Computed values

WMo2S4Se2 (P-6m2) / r2SCAN+D3(BJ) / average volume per atom 19.3 Å³/atom
VSiC2 (P3m1), uniaxially strained by -1% along [11-20] / MACE-MPA-0 (machine-learned potential) / average volume per atom 11.0 Å³/atom
LaPd3 (P6_3/mmc) / r2SCAN / average volume per atom 18.7 Å³/atom; vs observed: LaPd3 (Pm-3m): volume = 18.85 Å³/atom (diffraction)
SiGe7 (P-4m2), at a pressure of 4.5 GPa / GFN1-xTB (tight binding) / average volume per atom 22.8 Å³/atom
InSeI (P3m1) / HSE06+D3 / average volume per atom 31.8 Å³/atom; vs observed: InSeI (I41/a): volume = 36.45 Å³/atom (diffraction)
TiSn2S3Se3 (R3) / r2SCAN+rVV10 / average volume per atom 23.9 Å³/atom
GeSi5 (P-3m1) / PET-OMAD-S (machine-learned potential) / average volume per atom 20.4 Å³/atom
ZrV3S5Te3 (P3m1) / rev-vdW-DF2 / average volume per atom 20.9 Å³/atom
Ga5Bi2AsSb2 (I-4m2) / revTPSS / average volume per atom 28.7 Å³/atom
Li2CdIn (F-43m) / MACE-MPA-0 (machine-learned potential) / average volume per atom 19.2 Å³/atom
Sr2MgTe3 (P-3m1) / PBEsol / average volume per atom 32.5 Å³/atom
β-SnSe (Cmcm), uniaxially strained by -1% along [001] / rev-vdW-DF2 / average volume per atom 26.7 Å³/atom; vs observed: unstrained SnSe (Fm-3m): volume = 27.27 Å³/atom (diffraction)
Pd5Cd (C2/m) / HSE06 / average volume per atom 15.6 Å³/atom
MgMn4Se2Te3 (I-4m2) / MACE-MPA-0 (machine-learned potential) / average volume per atom 30.6 Å³/atom
Li2ScGaSe2Te2 (P1) / PET-OMAD-S (machine-learned potential) / average volume per atom 26.3 Å³/atom
MgBi2N (P63/mmc) / SevenNet-0 (machine-learned potential) / average volume per atom 21.5 Å³/atom